As measured, InGaO3 (P63/mmc) at ambient pressure has a volume of 11.42 Å³/atom (diffraction). With PBEsol, we obtain for hexagonal InGaO3 (#194) (at 1.5 GPa) a volume of 11.5 Å³ per atom. When unstrained MnB2 (P6/mmm) is measured, the volume is 7.93 Å³/atom (diffraction). Calculations on MnB2 (#191) (+3% biaxial strain in the (0001) plane) with r²SCAN+rVV10 yield a volume of 8.2 Å³ per atom. With PBEsol, we obtain for VGe2 (#139) (at 3 GPa) a volume of 14.1 Å³ per atom. With MACE-MPA-0 (machine-learned potential), we obtain for Sc2TiSiO7 (Cm) (+1% uniaxial strain along [100]) a volume of 12.7 Å³ per atom. With PET-OMat-S+D3(BJ) (machine-learned potential), we obtain for GeSiC2 (#186) a volume of 11.1 Å³ per atom. Calculations on SnSiO4 (#65) (-3% biaxial strain in the (001) plane) with PBE+D3(BJ) yield a volume of 9.8 Å³ per atom. With PBE, we obtain for HfV3O8 (#10) a volume of 10.8 Å³ per atom. With PET-OMAD-S (machine-learned potential), we obtain for BaHg2As2 (#139) a volume of 25.6 Å³ per atom. With r²SCAN, we obtain for HgZnSeTe (#25) a volume of 28.9 Å³ per atom. Calculations on FeCoPtNi (Pmmm) (+1.6% uniaxial strain along [001]) with PBEsol yield a volume of 12.0 Å³ per atom. Calculations on Sn2BiNbO6 (#123) with PBE yield a volume of 15.4 Å³ per atom. Experimentally, unstrained Ti5Ge3 (P63/mcm) has a volume of 16.06 Å³/atom (diffraction). With PBEsol, we obtain for Ti5Ge3 (#193) (+2% biaxial strain in the (0001) plane) a volume of 16.2 Å³ per atom.